α-Ta₂C in #164 by PBEsol -> lowest optical phonon at the zone centre (negative if imaginary) 129.3 cm⁻¹
Ni₂FeMn₃Ge₂ in #69 by MACE-MPA-0 (machine-learned potential) -> formation energy -0.1 eV/atom
SnGeSi₄ in #156 by PET-OMAD-S (machine-learned potential) -> shear modulus (Hill average) 38.67 GPa, Young's modulus (Hill average) 98.49 GPa, elastic constant C11 130.8 GPa, elastic constant C12 44.73 GPa, elastic constant C13 39.88 GPa, elastic constant C33 141.0 GPa
Zn₅CdSSe₅ in #6 by PBEsol -> hole mass (harmonic mean over directions) 0.243 m_e, shear modulus (Hill average) 26.43 GPa, Young's modulus (Hill average) 69.71 GPa, Poisson's ratio (Hill average) 0.319, longitudinal speed of sound in a polycrystal 4.336 km/s
NbTaBi₂O₈ in #5 by DSH+SOC -> theoretical band gap 4.0 eV
CaYPt4Ga2 in P-6m2 by PBEsol -> bulk modulus 105 GPa
KNa2SbO4 in I-42m, on the lattice of RbNa2SbO4 by PBEsol (remark: without LO-TO splitting) -> highest zone-center phonon 687 cm-1
SrLiAs in #194 by HSE06 -> theoretical smallest direct gap 1.939 eV, median energy of the optical transitions 4.415 eV
Be5NbO6 in C2/m by r2SCAN -> density 4.098 g/cm³, mean distance to the nearest neighbour 1.662 Å, lattice constant a 4.544 Å, lattice constant b 9.570 Å, lattice constant c 4.481 Å, β of the conventional cell 103.3 °
NaLi3Sr2S4 in Cm by LDA -> volume 21 Å³/atom
InS in #166 by r2SCAN+D3(BJ) -> volume 26 Å³/atom [measured: InS (Pnnm): volume 23.29 Å³/atom (diffraction)]
GeSnSSe in #166 by r2SCAN -> lowest optical phonon at the zone centre (negative if imaginary) -108.0 cm⁻¹
ScSrBa₂ in #216 by PBEsol -> volume 43 Å³/atom
AuPd₂Zr in #139 by AM05 -> formation energy -0.8 eV/atom
WTiMoS6 in P3m1 by HSE06+D3(BJ) -> formation energy -1.2 eV/atom
Mg₂BaO₃ in #71, 8 GPa by r2SCAN -> volume 12 Å³/atom